Compound & Space group & Case & observed & Theory & Remark & Result \\
\hline
orthorhombic FeNi$_{2}$Pt(110) slab & Imma, No. 74 & thickness t = 6.3 Å & - & BLYP & - & work function 4.72 eV \\
IrCoAl2 & Fm-3m & (110) surface, 4.1 Å film & - & PET-OMat-S (machine-learned potential) & - & surface energy γ 2.03 J/m2 \\
FeMn & Pm-3m & (110) surface, 5.9 Å film & - & SevenNet-0 (machine-learned potential) & - & surface energy γ 1.51 J/m2 \\
triclinic SSe$_{5}$ & P1, No. 1 & antimony-on-selenium substitution (site 2 of 5), doped with 6.67% antimony & - & rev-vdW-DF2 & - & unit cell dimension b 6.410 Å; c lattice constant 6.606 Å; average distance from the impurity site to the 2 nearest atoms 2.688 Å; change in cell volume per atom -0.273 % \\
monoclinic S$_{2}$Se$_{2}$SnTi & Pm, No. 6 & 2D sheet, number of layers: 2 & - & PBE+D3(BJ) & - & near-Fermi-level density of states (DOS, window half-width ≈ 0.2 eV) 0.209 states/eV per atom \\
monoclinic PdPtTe$_{2}$(010) slab & P2$_{1}$/m, No. 11 & thickness t = 8.0 Å & - & PBEsol & - & surface energy γ 0.72 J/m2 \\
tetragonal CuIr$_{2}$(101) slab & I4/mcm, No. 140 & thickness t = 3.5 Å & - & PW91 & - & work function 4.66 eV \\
cubic CoCrFeZn & F$\bar{4}$3m, No. 216 & - & - & MACE-MPA-0 (machine-learned potential) & without LO-TO splitting & highest phonon wavenumber at q = 0 (without LO–TO splitting) 235 cm-1 \\
orthorhombic S$_{2}$Se$_{2}$TeZn$_{5}$(010) slab & Imm2, No. 44 & thickness t = 8.0 Å & - & MACE-MPA-0 (machine-learned potential) & - & surface energy γ 0.28 J/m2 \\
NiAs-type platinum monobismuthide & - & - & a = 4.31, c = 5.49 Å (NiAs type) & PBEsol & - & a-axis length 4.363 Å; c lattice constant 5.483 Å \\
monoclinic CN$_{5}$Nb$_{3}$Ta$_{3}$ & Pm, No. 6 & - & - & MACE-MPA-0 (machine-learned potential) & - & aggregate shear-wave velocity V$_{S}$ 2.966 km s⁻¹; Debye temperature (elastic) 440.0 K \\
orthorhombic GeO$_{8}$Si$_{3}$ & Cmmm, No. 65 & neutral vacancy on the oxygen sublattice (site 2 of 3), 24-atom supercell & - & revPBE & - & calculated max. energy gap near E$_{F}$ 3.060 eV; calculated HOMO-LUMO energy gap ΔE$_{HL}$ 3.060 eV \\
pyrite-type tin(IV) oxide(001) slab & Pa$\bar{3}$, No. 205 & thickness t = 5.1 Å & - & MACE-MPA-0 (machine-learned potential) & - & surface energy γ 1.26 J/m2 \\
6R-tantalum disulphide & - & - & - & PBE & - & near-Fermi-level density of states (DOS, window half-width ≈ 0.2 eV) 0.540 states/eV per atom \\
CaNi2Si2 & I4/mmm & - & - & LDA & - & near-Fermi-level density of states (DOS, window half-width ≈ 0.2 eV) 0.568 states/eV per atom \\
alpha-cristobalite silicon(IV) oxide & P4$_{1}$2$_{1}$2, No. 92 & - & volume = 14.27 Å³/atom (296 K, diffraction) & rigid-ion Morse (force field) & - & volume 13.3 A^3/atom \\
monoclinic BiInLiSb$_{7}$Te$_{14}$ & Pm, No. 6 & - & - & LDA & - & volume 30.2 A^3/atom \\
GeHSn & - & 2D sheet, F-terminated in place of the outermost H & - & PBE+SOC & - & conduction band minimum below the vacuum level 6.65 eV \\
FeCo2Ni3 & P4mm & (110) surface, 6.9 Å film & - & AM05 & - & magnetic moment 1.36 μB/atom \\
hexagonal IMoP & P6$_{3}$mc, No. 186 & 2D sheet, 1L nanosheet & - & PBE+D3(BJ) & - & energy of cleavage 1.21 J/m2 \\
hexagonal AuBi$_{3}$Ga$_{2}$(11$\bar{2}$0) slab & P6/mmm, No. 191 & thickness t = 10.9 Å & - & PBE+D3(BJ) & doubtful: it includes the strain energy of another functional's geometry & surface energy γ 0.47 J/m2 \\
orthorhombic nickel monosilicide & Pmmn, No. 59 & - & NiSi (Pnma): volume = 12.10 Å³/atom (diffraction) & r2SCAN & - & volume 11.3 A^3/atom \\
Si2CGe & P-4m2 & (100) surface, 8.7 Å film & - & r2SCAN & - & near-Fermi-level density of states (DOS, window half-width ≈ 0.2 eV) 0.184 states/eV per atom \\
Ag2S & Cmcm & - & Ag2S (P21/c): volume = 18.93 Å³/atom (diffraction) & r2SCAN & doubtful: it relaxed to a cell whose proportions differ from the given one's by over 8% & volume 20.4 A^3/atom \\